{"compound": "ScAlO3", "space_group": "R3c", "method": "DFT (LDA)", "formation energy [eV/atom]": -3.63}
{"compound": "body-centered cubic Na", "measured": "volume 39.49 Å³/atom (293 K, diffraction)", "method": "DFT-PBEsol", "volume [Å³/atom]": 36.4}
{"compound": "AuCl", "space_group": "P4_2/ncm", "method": "optB88-vdW", "shear modulus (Hill average) [GPa]": 6.84, "Young's modulus (Hill average) [GPa]": 18.45, "elastic constant C11 [GPa]": 27.72, "elastic constant C12 [GPa]": 21.62, "elastic constant C13 [GPa]": 16.14}
{"compound": "h-BN", "system": "+1.8% shear deformation between [1-100] and [11-20]", "method": "rev-vdW-DF2", "mean distance to the nearest neighbour [Å]": 1.444, "shortest distance from B to its first shell of neighbours [Å]": 1.444, "longest distance from B to its first shell of neighbours [Å]": 1.457}